{"formula": "BeMg2As2", "sg": "P-4m2, #115", "xc": "r²SCAN", "crystallographic density Dx [g/cm³]": 3.45, "E_hull (compound itself excluded from the hull) [meV atom⁻¹]": 241, "cohesive energy Ec [eV per atom]": 2.97}
{"formula": "Np2Se5", "sg": "P42/nmc, #137", "xc": "r2SCAN+rVV10", "volume per atom [Å³/atom]": 23.1, "experiment": "volume = 22.57 Å³/atom (100 K, diffraction)"}
{"formula": "MoRh3", "sg": "Pm-3m", "xc": "r²SCAN", "crystallographic density Dx [g/cm³]": 11.96, "cohesive energy Ec [eV per atom]": 5.68, "DOS at EF [per eV per atom]": 0.91}
{"formula": "PdFeLiF6", "sg": "P312, #149", "xc": "r2SCAN+U", "volume per atom [Å³/atom]": 11.9}
{"formula": "TaHS2", "sg": "Cm, #8", "xc": "r2SCAN+D3", "crystallographic density Dx [g/cm³]": 6.74, "E_hull (compound itself excluded from the hull) [meV atom⁻¹]": 58}
{"formula": "RuTiP", "sg": "Pnma, #62", "case": "spin-unpolarized", "xc": "r²SCAN", "crystallographic density Dx [g/cm³]": 7.27, "cohesive energy Ec [eV per atom]": 5.90, "DOS at EF [per eV per atom]": 0.72}
{"formula": "AgTlS", "sg": "Pnma, #62", "xc": "r²SCAN", "ΔHf [eV per atom]": -0.29, "experiment": "formation enthalpy = -72.91 kJ/mol (298 K, EMF)"}
{"formula": "AlZnSc", "sg": "P4122, #91", "xc": "r²SCAN", "crystallographic density Dx [g/cm³]": 4.42, "cohesive energy Ec [eV per atom]": 3.50, "DOS at EF [per eV per atom]": 0.80}
{"formula": "FePbF7", "sg": "Cmcm, #63", "xc": "r2SCAN+U", "maximum atomic magnetic moment μ_max [μ_B]": 4.07, "μ_0M_s [T]": 0.00, "energy advantage of parallel spin alignment over the best alternative arrangement [meV per magnetic atom]": -30.8}
{"formula": "SrLi2Na2P2", "sg": "R-3m, #166", "xc": "HSE06", "theoretical minimum direct band gap [eV]": 1.91}
{"formula": "CaEr2O4", "sg": "Fd-3m", "xc": "r²SCAN", "ΔHf [eV per atom]": -3.71}
{"formula": "CeCo4B4", "sg": "P42/nmc", "xc": "r²SCAN", "maximum atomic magnetic moment μ_max [μ_B]": 0.81, "μ_0M_s [T]": 0.00, "abs((N_↑ − N_↓)/(N_↑ + N_↓)) at EF [%]": 0.0, "energy advantage of parallel spin alignment over the best alternative arrangement [meV per magnetic atom]": -12}